DFT results

Task: estimate the PET-MAD-S 1.6 (machine-learned potential) result for PbZnS2 in #156 (on the lattice of HgZnS2) (remark: without LO-TO splitting).
Answer: highest-frequency Γ mode without LO–TO splitting 383 cm⁻¹

Task: estimate the PBEsol result for D019 Ti3Ga.
Answer: volume 15.8 Å3/atom
In the lab, it shows a volume of 16.54 Å³/atom (diffraction).